Simulation summary

At the SevenNet-l3i5 (machine-learned potential) level, AlCWZr [P-3m1] (P3m1-type order, 17% pairs of dissimilar atoms) shows a formation energy of -0.30 eV/atom.
According to PET-OMat-S (machine-learned potential), CdMn [Pm-3m] has a bulk modulus of 71 GPa.
At the GGA-PBE level, Ge$_2$HfO$_8$Zr [I-4] (ε$_{biax}$ = -3% in the (001) plane) shows a strain normal to the (001) plane of 2.875 %.
According to PET-OMat-S+D3(BJ) (machine-learned potential), 1T-HfS$_2$ [P-3m1] has a lowest optical phonon at the zone centre (negative if imaginary) of 140.4 cm⁻¹.
At the GGA-PBE level, CrB-type GeY shows a density of states within about 0.2 eV of the Fermi level of 0.503 states/eV per atom.
At the GW (G0W0 from PBE) level, AlGaAs2 [P-4m2] (on the lattice of AlGaP2) shows a computed smallest direct gap of 1.919 eV.
At the DFT-LDA level, Ag$_3$Co$_2$Cu$_{11}$ [P3m1] (uniaxial [0001] strain of -2.4%, laterally clamped) shows a magnetic moment of 0.18 μB/atom.
Experimentally, InTe (Fm-3m) has a volume of 29.22 Å³/atom (diffraction). According to optB88-vdW, InTe [C2/m] has a volume of 34.0 Å³/atom.
Experimentally, unstrained HgMn (Pm-3m) has an ordered moment of 3.7 μB (powder, for Mn, neutron diffraction). According to GGA-PBEsol, CsCl-type HgMn (uniaxial strain ε = +0.5% along [001]) has a density of states within about 0.4 eV of the Fermi level of 0.587 states/eV per atom, a largest spin moment on one atom of 3.549 μB, an energy relative to the unstrained cell of -0.011 meV/atom and a uniaxial stress, positive in tension of -0.021 GPa.
Experimentally, unstrained MnCO3 (R-3c) has a volume of 10.29 Å³/atom (295 K, diffraction). According to GGA-PBE, rhodochrosite (manganese carbonate) (-1.5% biaxial strain in the (10-10) plane) has a volume of 10.4 Å³/atom.
According to SevenNet-l3i5 (machine-learned potential), LiAu2 [P-3m1] (+2.4% biaxial strain in the (0001) plane) has a lowest optical phonon at the zone centre (negative if imaginary) of 45.71 cm⁻¹.
At the GGA-PBEsol level, Al$_3$CoNiRh [P4mm] (remark: doubtful) shows a Drude plasma energy (along c) of 4.154 eV.
According to HSE06@PBE, ordered CdS$_{0.5}$Se$_{0.5}$ [Cm] (Cm-type order, 50% pairs of dissimilar atoms) has a computed band gap of 1.64 eV.
At the GGA-PBEsol level, AsGa$_3$PSb [Imm2] (uniaxial [001] strain of +2.4%, laterally clamped) shows a mean distance to the nearest neighbour of 2.475 Å, a shortest distance from Sb to its first shell of neighbours of 2.609 Å and a longest distance from Sb to its first shell of neighbours of 2.611 Å.
At the PET-OMat-S (machine-learned potential) level, CdMnTe$_2$ [R3m] (remark: not the ground state) shows a formation energy of -0.28 eV/atom.
At the GGA-PBE level, Ag$_2$BaPb$_2$Zr [P-62m] (under 2 GPa) shows a lattice constant a of 7.420 Å, a lattice constant c of 9.706 Å, a density of 9.244 g/cm³, a mean distance to the nearest neighbour of 2.983 Å and a mean distance from the Ba site to its 16 nearest neighbours of 3.687 Å.